Simulation summary

NaAgGa2Te4 in I-42m by HSE06 hybrid DFT → unit cell dimension a 6.078 Å, lattice parameter c 14.03 Å, density 5.003 g/cm^3, ⟨d$_{NN}$⟩ 2.716 Å
CH$_3$F$_2$NOS in P$\bar{1}$, (100) in-plane biaxial strain of +1% by HSE06+D3 → unit cell dimension a 5.103 Å, lattice parameter b 6.303 Å, lattice parameter c 7.080 Å, density 1.828 g/cm^3, ⟨d$_{NN}$⟩ 1.302 Å, min. N–1NN distance 1.447 Å; vs observed: CH3F2NOS (P-1): a = 5.22, b = 6.383, c = 7.041 Å (single crystal, 140 K, single-crystal X-ray diffraction, on the paper's own axes)
Cs2TeO2F4 in I4/mmm by HSE06 hybrid DFT (remark: doubtful: two programs disagree under PBEsol) → unit cell dimension a 6.324 Å, lattice parameter c 10.10 Å, ⟨d$_{NN}$⟩ 2.183 Å, min. F–1NN distance 1.941 Å, d$_{max}$ from F to its first coordination shell 1.941 Å
D019 Fe$_3$Ge in P6$_3$/mmc, (0001) in-plane biaxial strain of -3.6% by GGA-PBEsol → unit cell dimension a 4.876 Å, lattice parameter c 4.238 Å, density 9.141 g/cm^3, ⟨d$_{NN}$⟩ 2.413 Å, min. Ge–1NN distance 2.438 Å, d$_{max}$ from Ge to its first coordination shell 2.555 Å; vs observed: unstrained Fe3Ge (DO19 (Ni3Sn type), P63/mmc): a = 5.174, c = 4.222 Å (powder, X-ray diffraction)
LiAcFeH6 in P3m1, -1% uniaxial strain along [0001] by HSE06 hybrid DFT → unit cell dimension a 4.796 Å, lattice parameter c 4.427 Å, density 5.571 g/cm^3, ⟨d$_{NN}$⟩ 1.746 Å, min. Li–1NN distance 1.973 Å, d$_{max}$ from Li to its first coordination shell 1.973 Å
Ag$_3$C$_6$FeN$_6$ in P$\bar{3}$1m by GGA-PBEsol → unit cell dimension a 6.649 Å, lattice parameter c 7.367 Å, density 3.153 g/cm^3, ⟨d$_{NN}$⟩ 1.369 Å; vs observed: a = 7.028, c = 7.255 Å (295 K, powder X-ray diffraction)
chalcopyrite zinc tin arsenide, (001) in-plane biaxial strain of +1.5% by HSE06 hybrid DFT → unit cell dimension a 5.968 Å, lattice parameter c 11.61 Å, density 5.364 g/cm^3, ⟨d$_{NN}$⟩ 2.531 Å, min. As–1NN distance 2.500 Å, d$_{max}$ from As to its first coordination shell 2.625 Å; vs observed: unstrained ZnSnAs2 (I-42d): density 5.53 g/cm³ (298 K, pycnometry); unstrained ZnSnAs2 (chalcopyrite, I-42d): a = 5.851, c = 11.704 Å (298 K)
Cu$_3$LaO$_4$ in Pm$\bar{3}$n, at 12 GPa by r2SCAN meta-GGA → unit cell dimension a 5.622 Å, density 7.356 g/cm^3, ⟨d$_{NN}$⟩ 2.043 Å, min. La–1NN distance 2.434 Å, d$_{max}$ from La to its first coordination shell 2.434 Å, ΔV/V$_0$ -6.128 %
CoAg2Cu3Sn6 in P3m1 by r2SCAN meta-GGA → unit cell dimension a 4.136 Å, lattice parameter c 15.95 Å, density 8.278 g/cm^3, ⟨d$_{NN}$⟩ 2.620 Å
C$_{10}$H$_8$N$_2$ in P2$_1$/c, under uniaxial strain of +2% in the [001] direction by HSE06+D3 → unit cell dimension a 3.927 Å, lattice parameter b 9.169 Å, lattice parameter c 11.73 Å, density 1.228 g/cm^3, ⟨d$_{NN}$⟩ 1.163 Å, min. N–1NN distance 1.169 Å; vs observed: C10H8N2 (P21/c): a = 3.975, b = 9.263, c = 11.591 Å (100 K, diffraction, on the paper's own axes)
Ga$_5$MgPt$_4$ in Cm, under uniaxial strain of +1% in the [001] direction by r2SCAN meta-GGA → unit cell dimension a 12.97 Å, lattice parameter b 4.216 Å, lattice parameter c 7.390 Å, density 11.55 g/cm^3, ⟨d$_{NN}$⟩ 2.553 Å, min. Pt–1NN distance 2.498 Å